Simulation summary

According to HSE06, CsSiTe3 (P-1) has a calculated minimum direct band gap of 1.967 eV.
According to PBEsol0, Ba2HfS2Se2 (I4/mmm) has a calculated minimum direct band gap of 2.007 eV.
At the r2SCAN level, GaB2N2P (I-4m2) (-1.5% (110) biaxial strain) shows a calculated minimum direct band gap of 1.124 eV.
At the LDA level, LiTiNO (P-6m2) (in the unit cell of LiHfNO) shows a calculated minimum direct band gap of 0.500 eV.
According to DD-r2SCANH+SOC, HPbSeCl (C2/m) has a calculated minimum direct band gap of 2.820 eV.
According to M06, CdIn2SiO6 (R-3) has a calculated minimum direct band gap of 3.503 eV.
At the r2SCAN level, YInGa2N4 (I-4) (-3.6% (001) biaxial strain, out-of-plane dimension fixed) shows a calculated minimum direct band gap of 2.335 eV.
According to RS-DDH, B5N4Sb (I-4) has a calculated minimum direct band gap of 4.040 eV.
At the HSE06 level, InGa4P2As3 (R3m) (-2.4% (0001) biaxial strain) shows a calculated minimum direct band gap of 1.536 eV, an E_strained − E_unstrained of 14.64 meV per atom and a mean in-plane stress (negative in compression) of -4.418 GPa.
Experimentally, GaS (3-layer polytype, R-3m) has a band gap of 2.55 eV (film, room-temperature photoluminescence). According to HSE06+D3(BJ), GaS (R-3m) (uniaxially strained by -2% along [11-20]) has a calculated minimum direct band gap of 2.815 eV.
According to HISS, K2Ag2SeTe (P-6m2) has a calculated minimum direct band gap of 1.068 eV and a hole conductivity effective mass (directional harmonic mean) of 0.241 mₑ.
In experiments on SnO (P4/nmm), the smallest direct gap is 2.5 eV. At the HSE06 level, SnO (Pmn21) shows a calculated minimum direct band gap of 2.775 eV.
When AgGaSe2 (I-42d) is measured, the band gap is 1.83 eV (direct). According to PBE0, chalcopyrite AgGaSe2 has a calculated minimum direct band gap of 2.023 eV.
At the HSE06 level, Cs2NaRhI4Br2 (C2/m) (on the lattice of Rb2NaRhI4Br2) shows a calculated minimum direct band gap of 2.489 eV.
At the HSEsol+SOC level, scheelite-type HfGeO4 shows a calculated minimum direct band gap of 6.253 eV.
According to MN15, Ti2Pt2GeSn (R3m) has a calculated minimum direct band gap of 2.904 eV.